PW91 predicts that a neutral vacant Ti site (VTi) (site 3 of 3) in Ti2GeSi3 (space group #21) (calculated in a cell of 24 atoms) has a near-Fermi-level density of states (DOS, window half-width ≈ 0.4 eV) of 0.451 states/eV per atom.

DFT-PBE predicts that a N-on-O substitution (NO) (next to 1 Ir and 2 Ti) in TiIrO4 (space group #47) (substituted fraction x = 1/16) has a near-Fermi-level density of states (DOS, window half-width ≈ 0.4 eV) of 0.345 states/eV per atom.

vdW-DF predicts that SrRuO3 (space group Cmcm) has a near-Fermi-level density of states (DOS, window half-width ≈ 0.4 eV) of 0.647 states/eV per atom.

DFT-PBEsol predicts that Ti3Nb2C2N3 (space group #44) has a near-Fermi-level density of states (DOS, window half-width ≈ 0.4 eV) of 0.388 states/eV per atom.

DFT-r2SCAN gives an In-on-Zn substitution (InZn) in Li2Pd4ZnSn (space group #166) (substituted fraction x = 1/4) a near-Fermi-level density of states (DOS, window half-width ≈ 0.4 eV) of 0.371 states/eV per atom.

AM05 predicts that Ag (space group #166) has a near-Fermi-level density of states (DOS, window half-width ≈ 0.4 eV) of 0.270 states/eV per atom.

Measurements on CoPt (P4/mmm) find an ordered moment of 1.7 μB (for Co, on a powder). DFT (LDA) gives L10 CoPt a near-Fermi-level density of states (DOS, window half-width ≈ 0.4 eV) of 1.299 states/eV per atom, a spin polarisation of the electronic states near the Fermi level of -43.84 % and a maximum local spin moment of 1.716 μ_B.

DFT-r2SCAN gives the neutral vacancy (VLi) in Li (space group #229) (calculated in a cell of 54 atoms) a near-Fermi-level density of states (DOS, window half-width ≈ 0.4 eV) of 0.444 states/eV per atom.

DFT-r2SCAN predicts that In (space group #225) has a near-Fermi-level density of states (DOS, window half-width ≈ 0.4 eV) of 0.451 states/eV per atom.

DFT (LDA) gives an Al-on-Pb substitution (AlPb) in PbGe (space group #216) (6.25% Al substitution) a near-Fermi-level density of states (DOS, window half-width ≈ 0.4 eV) of 0.137 states/eV per atom.

DFT-PBEsol predicts that Ba4Si5Ge3 (space group #5) has a near-Fermi-level density of states (DOS, window half-width ≈ 0.4 eV) of 0.337 states/eV per atom and an energy of mixing ΔE_mix (reference states: BaGe2 and BaSi2, both in space group I41/amd) of 6.380 meV/atom.

r2SCAN+D3(BJ)-ATM gives neutral O at an interstitial site (O(i)) in W2Ta3 (space group #69) (calculated in a cell of 35 atoms) a near-Fermi-level density of states (DOS, window half-width ≈ 0.4 eV) of 0.696 states/eV per atom.

PW91 gives Sr3Zn6Sb5As (space group #157) a near-Fermi-level density of states (DOS, window half-width ≈ 0.4 eV) of 0.046 states/eV per atom and an energy of mixing ΔE_mix (reference states: SrZn2Sb2 and SrZn2As2, both in space group P-3m1) of 5.648 meV/atom.

DFT-PBE gives a neutral vacant Y site (VY) in YNi2B2C (space group #139) (calculated in a cell of 30 atoms) (remark: doubtful: the average over energy may be far from the value at the Fermi level itself, and can even change the other way) a near-Fermi-level density of states (DOS, window half-width ≈ 0.4 eV) of 0.328 states/eV per atom.

DFT (LDA) gives Hf (space group #63) (+0.75% biaxial strain in the (10-10) plane) a near-Fermi-level density of states (DOS, window half-width ≈ 0.4 eV) of 0.926 states/eV per atom.

DFT-r2SCAN predicts that a neutral H interstitial in Hf2Ti4C3N3 (space group P1) (24-atom cell) has a near-Fermi-level density of states (DOS, window half-width ≈ 0.4 eV) of 0.296 states/eV per atom.

DFT-PBEsol gives HfZr3CN3 (space group #160) a near-Fermi-level density of states (DOS, window half-width ≈ 0.4 eV) of 0.289 states/eV per atom.

DFT-PBEsol gives Pd2Si (space group #157) a near-Fermi-level density of states (DOS, window half-width ≈ 0.4 eV) of 0.198 states/eV per atom.

DFT-PBE predicts that 6H-perovskite LiBa3Ru2O9 (remark: not the ground state; doubtful) has a near-Fermi-level density of states (DOS, window half-width ≈ 0.4 eV) of 0.374 states/eV per atom.

DFT-PBEsol predicts that Ba3SnRu2O9 (space group #164) has a near-Fermi-level density of states (DOS, window half-width ≈ 0.4 eV) of 0.361 states/eV per atom, a spin polarisation of the electronic states near the Fermi level of -2.52 % and an energy of mixing ΔE_mix (reference states: BaSnO3 and BaRuO3, both in space group Pm-3m) of 24.11 meV/atom.

DFT-PBEsol predicts that RhCu5Al6 (space group #47) has a near-Fermi-level density of states (DOS, window half-width ≈ 0.4 eV) of 0.231 states/eV per atom.

DFT (LDA) gives an As-on-Si substitution (AsSi) (next to 4 Pt, 3 Si and 3 Zr) in ZrPtSi2 (space group #31) (25% As substitution) a near-Fermi-level density of states (DOS, window half-width ≈ 0.4 eV) of 0.489 states/eV per atom.

DFT-PBEsol gives a neutral Al vacancy in In2AlP2Sb (space group P-3m1) (24-atom cell) a near-Fermi-level density of states (DOS, window half-width ≈ 0.4 eV) of 0.406 states/eV per atom.

DFT-r2SCAN gives a neutral C-on-N antisite defect (CN) (site 2 of 2) in Ti5CN4 (space group #12) (calculated in a cell of 30 atoms) a near-Fermi-level density of states (DOS, window half-width ≈ 0.4 eV) of 0.343 states/eV per atom.